Calculated properties

With LAK, we obtain for AgSbF₄ (space group No. 123) a calculated electronic band gap of 2.18 eV.
Calculations on MgHg3S4 (space group R3m) (on the lattice of MgCd3S4) with evGW0@r2SCAN yield a calculated electronic band gap of 0.84 eV.
Calculations on RuMo₂Nb₃ (space group No. 65) ((001) in-plane biaxial strain of -1.5%) with r2SCAN meta-GGA yield a calculated electronic band gap of 0.00 eV.
With HSE06 hybrid DFT, we obtain for Nb4CrOsB4 (space group P4/m) a calculated electronic band gap of 0.00 eV.
With PBEsol+DMFT, we obtain for Sn₂NiCoCa (space group No. 119) a calculated electronic band gap of 0.00 eV.
With HSE06 hybrid DFT, we obtain for H₈Mn₃P₂O₁₂ (space group No. 14) (remark: not the ground state) a calculated electronic band gap of 4.71 eV.
Calculations on Al₇P₆Sb (space group No. 8) (uniaxial ε_[010] = +1.5%, ε⊥ = 0) with r2SCAN meta-GGA yield a calculated electronic band gap of 0.99 eV.
With HSE06 hybrid DFT, we obtain for Ti₂Al₂O₇ (space group No. 15) (P = 6 GPa) a calculated electronic band gap of 5.11 eV.
With PBE0, we obtain for SnPb₃Se₄ (space group No. 12) (P = 3 GPa) a calculated electronic band gap of 0.70 eV.
With HSE06 hybrid DFT, we obtain for cotunnite-type SnCl₂ a calculated electronic band gap of 3.47 eV. When it is measured, the band gap is 3.9 eV (300 K, diffuse reflectance).
With SCAN, we obtain for ZnCu₂O₄ (space group No. 88) (in the unit cell of Ag₂ZnO₄) a calculated electronic band gap of 0.40 eV.
Calculations on YSnGe (space group P63/mmc) with r2SCAN meta-GGA yield a calculated electronic band gap of 0.00 eV.
Calculations on InLaCa₂S₄ (space group No. 65) with r2SCANh yield a calculated electronic band gap of 1.28 eV.
With r2SCAN meta-GGA, we obtain for ZnCu₂GeS₄ (space group No. 39) a calculated electronic band gap of 0.74 eV. In the lab, ZnCu2GeS4 (wurtz-stannite, Pmn21) shows a band gap of 2.25 eV (direct).
Calculations on HfBi₂SrO₆ (space group No. 146) with v2-sregTM yield a calculated electronic band gap of 3.22 eV.
With r2SCAN meta-GGA, we obtain for Pd5CuCd4 (space group P4/mmm) (+3% uniaxial strain along [110]) a calculated electronic band gap of 0.00 eV.
Calculations on UGeSe (space group No. 139) (uniaxial ε_[001] = +1.5%, ε⊥ = 0) with HISS yield a calculated electronic band gap of 0.00 eV.
With HSE06 hybrid DFT, we obtain for Pt₂TiS₆ (space group No. 162) a calculated electronic band gap of 1.66 eV.
Calculations on HgSnPb₃Te₅ (space group No. 160) with HSE06 hybrid DFT yield a calculated electronic band gap of 0.41 eV.
With r2SCAN-L, we obtain for ZrHf₄N₄ (space group No. 87) ((001) in-plane biaxial strain of -1.5%) a calculated electronic band gap of 0.00 eV.
With AM05, we obtain for PbCo (space group No. 12) (in the unit cell of CoSn) a calculated electronic band gap of 0.00 eV.
With HSE06 hybrid DFT, we obtain for Sn₅STe₄ (space group No. 44) a calculated electronic band gap of 0.00 eV.
Calculations on WC-type RuB (P = 3 GPa) with HSE12s yield a calculated electronic band gap of 0.00 eV.
With HSEsol, we obtain for AlZr₃N (space group No. 63) (-1.5% axial strain in the [001] direction) a calculated electronic band gap of 0.00 eV.
Calculations on C4Cl6Ge2O4Ru (space group P21/c) (at 1 GPa) with optB88-vdW yield a calculated electronic band gap of 2.92 eV.
With HSE06 hybrid DFT, we obtain for Cd₃MgO₄ (space group No. 115) a calculated electronic band gap of 1.56 eV.
With optB88-vdW, we obtain for Ba6Zn2AgIn3 (space group Immm) a calculated electronic band gap of 0.00 eV.
Calculations on BiFe₂CaO₆ (space group No. 146) (ferromagnetic) with GGA-PBEsol yield a calculated electronic band gap of 0.00 eV.
Calculations on Ag₂MgGeSe₄ (space group No. 121) with PBEsol+D3 yield a calculated electronic band gap of 0.20 eV.
With HSE06 hybrid DFT, we obtain for FeNaRb₂Br₆ (space group No. 71) (up-up-down spin configuration) a calculated electronic band gap of 2.43 eV.
Calculations on C₁₄H₁₈Br₂At₂N₂ (space group No. 2) (uniaxial ε_[100] = +1.5%, ε⊥ = 0) with r2SCAN meta-GGA yield a calculated electronic band gap of 2.70 eV.
With DD-r2SCANH, we obtain for C₃F₆ (space group No. 2) (P = 1 GPa) a calculated electronic band gap of 9.78 eV.